First-principles data

1. Ca₂TiGeAs₄ (space group #82): PET-OMAD-S (machine-learned potential) cell volume per atom 24.6 Å³/atom
2. NiCuAl (space group #156), +2.4% biaxial strain in the (10-10) plane: PET-OMAD-S (machine-learned potential) cell volume per atom 12.4 Å³/atom
3. NaAuAs (space group #194): WC cell volume per atom 22.4 Å³/atom
4. hcp Ir (space group P63/mmc), +1% biaxial strain in the (0001) plane: DFT-r2SCAN cell volume per atom 14.5 Å³/atom [expt.: unstrained Ir (Fm-3m): volume 14.15 Å³/atom (diffraction)]
5. AgCrS₂ (silver chromium disulfide) (space group #160), +2% uniaxial strain along [0001]: DFT-PBE maximum spin magnetic moment on a single atom 2.714 μ_B, E_strained − E_unstrained 2.485 meV atom⁻¹, uniaxial stress σ (positive in tension) 2.261 GPa [expt.: unstrained AgCrS2 (R3m): ordered moment 2.66 μB (for Cr, 1.5 K, neutron powder diffraction)]
6. TiNiGe (space group Pnma), at 6 GPa: DFT-PBEsol cell volume per atom 13.1 Å³/atom
7. Al (space group Fm-3m): DFT-PBEsol lattice parameter a 4.014 Å, D_calc 2.770 g/cm3, average nearest-neighbor distance 2.839 Å [expt.: a = 4.049 Å (298 K), density 2.7 g/cm³ (cubic, 293 K)]
8. HfWO₅ (space group #6), +2% biaxial strain in the (001) plane, other dimensions held: DFT-PBEsol average nearest-neighbor distance 1.906 Å, minimum distance from O to its nearest neighbors 1.802 Å, longest O–neighbour distance in the first coordination sphere 2.187 Å
9. YVCoCu (space group #38): DFT-PBE D_calc 6.304 g/cm3, average nearest-neighbor distance 2.413 Å, lattice parameter a 4.251 Å, b-axis lattice constant 3.197 Å, c-axis lattice parameter 10.17 Å, mean distance between the copper site and the 11 closest atoms 2.769 Å
10. HfZr₂TiO₈ (space group #82): DFT-r2SCAN calculated E_g (direct) 3.984 eV
11. RuNiCuAl₃ (space group #63): DFT-PBEsol softest optical mode frequency at q = 0 (negative if unstable) -63.85 cm-1
12. Hf₅ZrN₆ (space group #12): DFT-PBEsol minimum distance from Zr to its nearest neighbors 2.285 Å, longest Zr–neighbour distance in the first coordination sphere 2.288 Å
13. Sr₆PbSnO₂ (space group #123), -1% uniaxial strain along [100]: DFT (LDA) E_strained − E_unstrained 0.853 meV atom⁻¹, uniaxial stress σ (positive in tension) -1.007 GPa
14. Ta3NbTi2C6 (space group Pm): SevenNet-l3i5 (machine-learned potential) K_0 295 GPa
15. Mg2ZnO3 (space group P-3m1), +2% uniaxial strain along [0001], other dimensions held: PET-OMAD-S (machine-learned potential) E_strained − E_unstrained 3.867 meV atom⁻¹, uniaxial stress σ (positive in tension) 6.388 GPa
16. HfSn₂Se₆, freestanding sheet, -0.75% biaxial strain in its plane: DFT-PBEsol calculated energy band gap 0.24 eV
17. TaNb₂B₂ (space group #127), +3% biaxial strain in the (001) plane: DFT (LDA) electronic density of states near the Fermi level (within about 0.2 eV) 0.323 states/eV per atom
18. HfMoSe₃Te (space group #156): rev-vdW-DF2 cell volume per atom 23.5 Å³/atom
19. Pr₂TiAlO₆ (space group #148), -0.5% uniaxial strain along [0001]: DFT-r2SCAN calculated energy band gap 0.00 eV
20. Sr₃GeSe₄ (space group #221): PET-MAD-S 1.6 (machine-learned potential) K_0 48 GPa
21. SnGeSe₂ (space group #26), -4.5% uniaxial strain along [100], other dimensions held: rVV10 calculated energy band gap 0.39 eV
22. W₂MoReTe₈ (space group #6): DFT-PBEsol (remark: doubtful: it includes the strain energy of another functional's geometry) heat of formation -0.08 eV/atom
23. CdAsTe₃ (space group #12): RPBE+D3 (remark: doubtful) electronic density of states near the Fermi level (within about 0.2 eV) 0.182 states/eV per atom
24. MnFeCoPd (space group #38), +3% biaxial strain in the (001) plane: DFT-PBEsol electronic density of states near the Fermi level (within about 0.2 eV) 0.848 states/eV per atom, spin polarization ratio near the Fermi energy -60.66 %, maximum spin magnetic moment on a single atom 3.718 μ_B
25. PbZnSSe (space group #156), -0.75% uniaxial strain along [1-100]: MACE-MPA-0+D3(BJ) (machine-learned potential) cell volume per atom 25.1 Å³/atom
26. OsFeNi₆ (space group #12), +3% biaxial strain in the (001) plane: DFT-PBE longest Os–neighbour distance in the first coordination sphere 2.608 Å, out-of-plane strain normal to (001) -2.858 %
27. Hf₆TaNbC₈ (space group #12), -4.5% biaxial strain in the (001) plane, other dimensions held: SevenNet-0 (machine-learned potential) E_strained − E_unstrained 105.0 meV atom⁻¹, average in-plane stress (tensile positive) -33.74 GPa
28. Mn₂Ni₄MgSi (space group #166): optB88-vdW (remark: doubtful: it includes the strain energy of another functional's geometry) heat of formation -0.21 eV/atom
29. GeC (space group P-6m2): rev-vdW-DF2 electronic density of states near the Fermi level (within about 0.2 eV) 0.390 states/eV per atom, mean Fermi velocity ⟨v_F⟩ 9.704 10⁵ m/s, energy per atom referenced to the P63/mmc structure 678.5 meV atom⁻¹
30. EuNi₂As₂ (space group #139): DFT-PBE total magnetic moment per atom 1.36 μ_B/atom
31. LaAlO₃ (lanthanum aluminate) (space group #74), at 3 GPa: DFT-PBEsol longest Al–neighbour distance in the first coordination sphere 1.889 Å, relative volume change -1.466 %
32. In3P2Sb (space group I-4m2): DFT (LDA) heat of formation -0.13 eV/atom